monoclinic SnSi$_3$C$_2$Ge$_2$ (Pm), under 20 GPa pressure
functional: DFT-PBEsol
volume per atom: 13 Å³/atom

tetragonal Pb$_2$TiSnO$_6$ (P4/mmm), under 15 GPa pressure
functional: DFT-PBE
volume per atom: 12 Å³/atom

rhombohedral PdCoNi$_6$ (R$\bar{3}$m)
functional: PET-OMat-S (machine-learned potential)
volume per atom: 12 Å³/atom

Pb2CGe (R3m)
functional: PET-OMat-S (machine-learned potential)
volume per atom: 23 Å³/atom

tetragonal SrCaTi$_2$O$_6$ (I$\bar{4}$2m), under biaxial strain of -3% in the (001) plane
functional: PET-OMat-S (machine-learned potential)
volume per atom: 11 Å³/atom

monoclinic W$_2$NbMoGe$_2$Si$_6$ (Pm), under biaxial strain of +1% in the (001) plane
functional: PET-MAD-S 1.6 (machine-learned potential)
volume per atom: 14 Å³/atom

rock salt hafnium(III) nitride (Fm$\bar{3}$m)
functional: DFT (LDA)
volume per atom: 11 Å³/atom
measured: volume = 11.53 Å³/atom (diffraction)

orthorhombic Hf$_4$ZrCN$_4$ (Imm2), under biaxial strain of -2.4% in the (001) plane
functional: DFT (r2SCAN)
volume per atom: 11 Å³/atom

anatase (titanium(IV) oxide), ε_[001] = -1%, uniaxial
functional: GFN1-xTB (tight binding)
volume per atom: 10 Å³/atom
measured: unstrained TiO2 (I41/amd): volume = 11.37 Å³/atom (298 K, diffraction)

orthorhombic calcium hafnium oxide
functional: PET-OMat-S (machine-learned potential)
volume per atom: 13 Å³/atom

monoclinic TaNbN (Cm), under biaxial strain of +1.5% in the (001) plane
functional: DFT-PBEsol
volume per atom: 13 Å³/atom

L12 AuPd3 (Pm-3m)
functional: DFT (r2SCAN)
volume per atom: 16 Å³/atom

tetragonal BAlN$_2$ (P$\bar{4}$m2)
functional: MACE-MPA-0 (machine-learned potential)
volume per atom: 8 Å³/atom

Ni4SiGe3 (Pm), +1% biaxial strain in the (010) plane
functional: MACE-MPA-0 (machine-learned potential)
volume per atom: 13 Å³/atom

CaIrO3-type gallium sesquioxide
functional: DFT-PBE
volume per atom: 10 Å³/atom
measured: Ga2O3 (C2/m): volume = 10.44 Å³/atom (273 K, diffraction)

orthorhombic La$_4$Mn$_3$CoSi$_4$ (Pmm2)
functional: DFT-PBEsol
volume per atom: 19 Å³/atom

cubic Ga$_4$AsP$_3$ (P$\bar{4}$3m)
functional: GFN1-xTB (tight binding)
volume per atom: 23 Å³/atom

tetragonal CoPtAl$_2$ (P4/mmm), under biaxial strain of +1% in the (001) plane
functional: CHGNet 0.3.0 (machine-learned potential)
volume per atom: 13 Å³/atom

trigonal Re$_2$S$_2$SeTe (P3m1)
functional: DFT (LDA)
volume per atom: 19 Å³/atom

trigonal LaScAl$_2$O$_6$ (P$\bar{3}$m1), under biaxial strain of +0.5% in the (10$\bar{1}$0) plane
functional: DFT-PBE
volume per atom: 12 Å³/atom

ScIn7N8 (C2/m), -1% uniaxial strain along [001]
functional: GFN1-xTB (tight binding)
volume per atom: 11 Å³/atom

monoclinic Al$_4$PAs$_3$ (Cc)
functional: DFT (LDA)
volume per atom: 22 Å³/atom

monoclinic GeSi$_3$ (P2/m)
functional: DFT (r2SCAN)
volume per atom: 21 Å³/atom

beta-Sn (I41/amd), +1% biaxial strain in the (110) plane
functional: PET-OMat-S (machine-learned potential)
volume per atom: 29 Å³/atom
measured: unstrained Sn (I41/amd): volume = 27.05 Å³/atom (diffraction)

alpha-germanium(II) telluride (R3m), ε_[0001] = -1.2%, uniaxial
functional: DFT-PBEsol
volume per atom: 26 Å³/atom
measured: unstrained GeTe (Fm-3m): volume = 27.27 Å³/atom (diffraction)

cubic elemental lead (Fd$\bar{3}$m), under 1.5 GPa pressure
functional: r²SCAN+rVV10
volume per atom: 39 Å³/atom
measured: Pb (Fm-3m) at ambient pressure: volume = 30.32 Å³/atom (diffraction)

rhombohedral IrCo$_3$Si$_4$ (R3), ε_[0001] = +2%, uniaxial
functional: SevenNet-0 (machine-learned potential)
volume per atom: 12 Å³/atom

ScPb2BiO6 (P4/mmm)
functional: RPBE
volume per atom: 16 Å³/atom

half-Heusler zirconium nickel stannide
functional: DFT-PBE
volume per atom: 19 Å³/atom
measured: volume = 19.04 Å³/atom (diffraction)

diaspore-type HScO$_2$
functional: DFT-PBE
volume per atom: 10 Å³/atom

orthorhombic PdBi$_2$ (Pnnm)
functional: DFT-PBEsol
volume per atom: 26 Å³/atom
measured: PdBi2 (I4/mmm): volume = 24.46 Å³/atom (diffraction)

monoclinic Ge$_3$C (P2/m), under biaxial strain of +1.2% in the (001) plane
functional: DFT (r2SCAN)
volume per atom: 18 Å³/atom